* EuSrVO4 [I4mm], +2% uniaxial strain along [100]: PET-OMat-S (machine-learned potential) volume 14 Å³ per atom
* Ba2PtH6 [Cmce]: HSE06@PBE computed smallest direct gap 2.465 eV
* hexagonal gadolinium(III) oxide, ε = -4.5% along [1-100], all other strain components zero: HSE06+D3(BJ) computed band gap 5.6 eV; vs measured: unstrained Gd2O3 (Ia-3): band gap 5.2 eV
* α-cristobalite silicon dioxide: PBEsol (remark: doubtful: it includes the strain energy of another functional's geometry) formation energy -2.9 eV per atom; vs measured: formation enthalpy -909.5 kJ/mol (α-cristobalite, 298 K)
* In2NP [P-4m2]: PET-MAD-S 1.6 (machine-learned potential) shear modulus (Hill average) 36.17 GPa, Young's modulus (Hill average) 95.86 GPa, elastic constant C11 159.4 GPa, elastic constant C12 43.29 GPa, elastic constant C13 75.48 GPa, elastic constant C33 116.9 GPa
* ScTaPb2Ge2 [C2], ε_biax = +4.5% in the (100) plane: PBE density of states within about 0.2 eV of the Fermi level 0.488 states/eV per atom, energy relative to the unstrained cell 38.53 meV/atom, mean in-plane stress, positive in tension 5.816 GPa
* δ3-molybdenum mononitride, ε_biax = -0.5% in the (0001) plane: r2SCAN density of states within about 0.4 eV of the Fermi level 0.387 states/eV per atom
* VAlO3 [R3c], antiferromagnetic order between adjacent (0001) planes: PBE volume 9 Å³ per atom
* ordered W0.5Mo0.5Se2 [P-6m2], under uniaxial strain of -1.5% in the [0001] direction: PBE0@PBE computed band gap 1.8 eV; vs measured: W0.5Mo0.5Se2 (monolayer, P63/mmc): optical gap 1.65 eV (monolayer, 12 K, photoluminescence)
* YAl5N6 [P3m1], +4.5% biaxial strain in the (11-20) plane: PBE strain normal to the (11-20) plane -2.170 %
* AgCrS2 [C2/m], -2.4% biaxial strain in the (001) plane: PBEsol lattice constant a 14.42 Å, lattice constant b 3.351 Å, lattice constant c 5.831 Å, density 5.287 g/cm³, mean distance to the nearest neighbour 2.321 Å, shortest distance from S to its first shell of neighbours 2.318 Å
* NbMoV2O8 [Pmmm]: PBE formation energy -2.3 eV per atom
* TiGeO4 [P21/c], under uniaxial strain of -3% in the [100] direction: HSEsol computed band gap 3.2 eV
* Li2CdSiSe4 [I-4], ε_biax = +2.4% in the (001) plane: HSE06@PBE computed band gap 3.3 eV
* Ge2Si [P3m1]: PBEsol bulk modulus 72 GPa
* Ta6AlSnC4 [P-6m2]: PET-OMAD-S (machine-learned potential) bulk modulus 206 GPa
* zirconium(IV) telluride [Pa-3]: r2SCAN+D3(BJ) bulk modulus 68 GPa
* ordered Ta1.5Nb0.5CN [P3m1], under uniaxial strain of +1% in the [0001] direction: LDA density of states within about 0.2 eV of the Fermi level 0.597 states/eV per atom
* CoIr3Si4 [Pm]: PBEsol density of states at the Fermi level 0.436 states/eV per atom
* In2GaTe2Se [Immm], under uniaxial strain of +1.5% in the [010] direction: r2SCAN longest distance from Ga to its first shell of neighbours 3.100 Å, mean transverse strain -0.328 %
* Ga5AlP4As2 [Cm], ε_biax = -4.5% in the (100) plane: GFN1-xTB (tight binding) energy relative to the unstrained cell 31.67 meV/atom, mean in-plane stress, positive in tension -5.295 GPa
* ReWS2Se2 [P3m1]: PBE (remark: doubtful: it includes the strain energy of another functional's geometry) formation energy -0.4 eV per atom
* γ-CuI [F-43m]: r2SCAN+D3(BJ) volume 27 Å³ per atom; vs measured: volume 29.08 Å³/atom (diffraction)
* TiTaAl2 [P3m1], ε_biax = -1.2% in the (0001) plane: PBE energy relative to the unstrained cell 4.438 meV/atom, mean in-plane stress, positive in tension -3.172 GPa